DFT results

| Crystal | Symmetry | System | Method | Remark | Result | measured |
|---|---|---|---|---|---|---|
| TaCoAg intermetallic | Cmcm, #63 | - | DFT (r2SCAN) | - | length of lattice vector a 2.939 Å; b 15.97 Å; c-axis lattice parameter 3.913 Å; density ρ 12.57 g/cm³; mean NN distance 2.518 Å; minimum first-shell coordination distance d_min of Ag 2.554 Å | - |
| CuGa2Te4 | I-42m | started as I-42m | DFT (r2SCAN) | - | density ρ 5.748 g/cm³; mean NN distance 2.593 Å; length of lattice vector a 5.754 Å; c-axis lattice parameter 12.45 Å; shortest Cu nearest-neighbor distance 2.579 Å | - |
| In3SiCP2N | Pm | - | hybrid DFT (HSE06) | - | calculated lowest direct bandgap 0.645 eV | - |
| PdPt2Ni8 | C2/m | - | DFT-PBEsol | - | density ρ 12.43 g/cm³; mean NN distance 2.489 Å; length of lattice vector a 12.93 Å; b 3.634 Å; c-axis lattice parameter 5.709 Å; conventional unit-cell parameter β 105.7 deg | - |
| Ga₄InP₄Sb | R3m, #160 | - | TASK | - | effective mass of electrons 0.21 m0 | - |
| niobium vanadium selenide NbVSe₄ | Pm, #6 | - | rVV10 | - | wavenumber of the lowest-lying optical phonon at the Brillouin zone centre (negative if imaginary) 101.6 cm⁻¹ | - |
| C₁₆H₄F₆P₂Se₂ | P-1, #2 | at p = 6 GPa | HSE06+D3 | - | length of lattice vector a 3.513 Å; b 5.768 Å; c-axis lattice parameter 15.61 Å; density ρ 2.817 g/cm³; mean NN distance 1.340 Å; minimum first-shell coordination distance d_min of C 1.074 Å | - |
| brownmillerite barium indate | - | -1% isotropic strain within the (001) plane | DFT (r2SCAN) | doubtful | hole effective mass (harmonic mean over directions) 0.714 m0 | - |
| Co₃NiGa₂ intermetallic | P-3m1, #164 | - | DFT-PBEsol | - | density of states within about 0.2 eV of the Fermi energy 0.879 states/eV per atom; spin polarisation in the vicinity of the Fermi level -42.03 %; max. atomic spin moment ms 0.577 μ_B | - |
| Pt₅Li intermetallic | P4/mmm, #123 | - | hybrid DFT (HSE06) | - | c33 120.1 GPa; c44 66.96 GPa; νH 0.331; speed of sound (longitudinal, polycrystalline) 3.312 km s⁻¹; polycrystalline transverse sound velocity 1.666 km s⁻¹; Debye temperature from elastic constants 228.2 K | - |
| Mo₃TiS₂Se₆ | P3m1, #156 | - | r²SCAN+D3(BJ) | - | volume per atom 20.1 Å^3/atom | - |
| Hf₂RhAu₃ intermetallic | P4mm, #99 | - | DFT (LDA) | - | calculated band-gap energy 0.00 eV | - |
| zinc tin selenide ZnSnSe | P3m1, #156 | - | DFT (r2SCAN) | - | density of states within about 0.2 eV of the Fermi energy 0.328 states/eV per atom; average electron speed at the Fermi level 8.497 10⁵ m/s | - |
| MgZrZn intermetallic | P4/nmm, #129 | - | HISS | - | volume per atom 19.8 Å^3/atom | - |
| magnesium lanthanum iron antimonide MgLaFe₂Sb₂ | P-3m1, #164 | - | PET-OMat-S (machine-learned potential) | - | wavenumber of the lowest-lying optical phonon at the Brillouin zone centre (negative if imaginary) 83.53 cm⁻¹ | - |
| VCo2 | Fd-3m | - | RPA@PBEsol | doubtful: it includes the strain energy of another functional's geometry | heat of formation 0.06 eV per atom | - |
| HfTiCoIn intermetallic | P4mm, #99 | - | PET-OMat-S (machine-learned potential) | without LO-TO splitting | maximum zone-center phonon frequency (no LO-TO splitting) 214 cm⁻¹ | - |
| SrZnF4 | I41/a | +1% biaxial strain in the (100) plane | DFT (r2SCAN) | - | c-axis lattice parameter 11.74 Å; density ρ 4.369 g/cm³; mean NN distance 2.019 Å; minimum first-shell coordination distance d_min of Sr 2.477 Å; longest Sr bond length in the first coordination shell 2.526 Å; lattice strain perpendicular to the (100) planes -1.210 % | unstrained SrZnF4 (I41/a): a = 5.448, c = 11.657 Å (diffraction) |
| C₉H₆FNO₃S | P-1, #2 | - | PBEsol+D3 | - | volume per atom 9.9 Å^3/atom | volume = 11.53 Å³/atom (298 K, diffraction) |
| potassium palladium sulfide K₂PdS₂ | Pbam, #55 | - | OFR2 | - | effective mass of electrons 0.82 m0 | - |
| zinc germanium phosphide (ZnGeP₂) | Aem2, #39 | - | sX-LDA | - | median energy of optical transitions 4.380 eV | - |
| Fe2CoNi4 | Imm2 | on the lattice of Fe2PtNi4 | hybrid DFT (HSE06) | - | magnetization M 1.63 μB/atom | - |
| magnesium titanium sulfide Mg₂TiS₄ | P-3m1, #164 | - | DFT (r2SCAN) | - | hole effective mass (harmonic mean over directions) 0.956 m0; Voigt–Reuss–Hill shear modulus 22.08 GPa; polycrystalline Young's modulus (Hill) 58.63 GPa; c11 80.39 GPa; c12 39.70 GPa | - |
| W2Ru5Ni | Amm2 | -2% biaxial strain in the (001) plane | DFT (r2SCAN) | doubtful | strain energy 21.79 meV atom⁻¹ | - |
| FeCoSn intermetallic | P3m1, #156 | - | SOGGA11 | - | density of states within about 0.2 eV of the Fermi energy 0.506 states/eV per atom; spin polarisation in the vicinity of the Fermi level 10.63 %; max. atomic spin moment ms 2.731 μ_B | - |
| magnesium cadmium zinc oxide Mg₂CdZn₄O₇ | R3m, #160 | -1.5% uniaxial deformation along [0001] | MACE-MPA-0 (machine-learned potential) | - | volume per atom 12.9 Å^3/atom | - |
| Ba₂NaO₆Cl | Fm-3m, #225 | - | rSCAN | - | effective mass of electrons 0.55 m0 | - |
| MgZnC | P42/mmc | - | r²SCAN0 | - | strong optical absorption onset E_onset at 10 μm⁻¹ 2.688 eV; reflectance (589 nm) 30.14 %; refractive index at a wavelength of 589 nm 3.425; extinction coefficient at 589 nm 0.172; refractive index at a wavelength of 193 nm 2.590; extinction coefficient at 193 nm 2.007 | - |
| WSSe | Pm | +2.25% uniaxial strain along [001] | r²SCAN+D3(BJ) | - | volume per atom 19.7 Å^3/atom | - |
| CuZn | Pmmn | - | DFT (r2SCAN) | - | calculated band-gap energy 0.00 eV | CuZn (Pm-3m): band gap = 0 eV (metallic, no gap) |
| In₄ZnP₄Se | R3m, #160 | - | DFT (r2SCAN) | - | effective mass of electrons 0.09 m0 | - |
| copper beryllium selenide CuBeSe₂ | I-42d, #122 | - | DFT (r2SCAN) | - | density of states within about 0.2 eV of the Fermi energy 0.679 states/eV per atom | - |